{"compound": "C12H18Cd2Cl4N6S2", "space_group": "P-1", "method": "B1WC", "calculated smallest direct gap [eV]": 4.399}
{"compound": "Ni", "space_group": "Fm-3m", "method": "CHGNet 0.3.0 (machine-learned potential)", "volume [Å³/atom]": 10.8, "measured": "volume 10.94 Å³/atom (diffraction)"}